{"compound": "B1 Fe4 Gd1", "space_group": "P6/mmm, #191", "method": "PBE+U", "net magnetization [μB per atom]": 0.09}
{"compound": "Cr2 F6 K1 Tl1", "space_group": "Fm-3m, #225", "system": "biaxially strained by +2% in the (001) plane", "method": "AM05", "net magnetization [μB per atom]": 0.80}
{"compound": "S8 Ti3 V1", "space_group": "P2/m, #10", "system": "keeping the Hf3VS8 lattice", "method": "PBE+D3(BJ)", "net magnetization [μB per atom]": 0.09}
{"compound": "O6 Pb1 Ru2 Sn1", "space_group": "P4/mmm, #123", "method": "r2SCAN+rVV10", "remark": "doubtful", "net magnetization [μB per atom]": 0.38}
{"compound": "Fe1 Ir3", "space_group": "Pm-3m, #221", "method": "optB88-vdW", "remark": "not the ground state", "net magnetization [μB per atom]": 0.78}
{"compound": "Mn1 Mo1 N2", "space_group": "P-6m2, #187", "system": "under 9 GPa pressure", "method": "HSEsol", "net magnetization [μB per atom]": 0.00}
{"compound": "Fe3 Sn1", "space_group": "Pm-3m, #221", "method": "LDA (VWN)", "net magnetization [μB per atom]": 1.59, "measured": "Fe3 Sn1 (P63/mmc): net moment 1.7 μB/atom (at 2 K, by SQUID magnetometry, on a single crystal)"}
{"compound": "Pd4Ni3", "space_group": "R-3m", "system": "+3% biaxial strain in the (0001) plane", "method": "WC", "net magnetization [μB per atom]": 0.51}
{"compound": "O8 Ti2 V1 Zr1", "space_group": "Cmm2, #35", "method": "DFT (PBE)", "net magnetization [μB per atom]": 0.08}
{"compound": "Fe2 Ni6 Pd3 Pt1", "space_group": "Pmm2, #25", "method": "DFT (PBE)", "net magnetization [μB per atom]": 0.93}
{"compound": "olivine-type CaMnGeO4", "method": "r2SCAN meta-GGA", "net magnetization [μB per atom]": 0.00}
{"compound": "Cd1 Mn1 O2", "space_group": "R-3m, #166", "system": "under 10 GPa pressure", "method": "DFT-LDA", "net magnetization [μB per atom]": 1.24}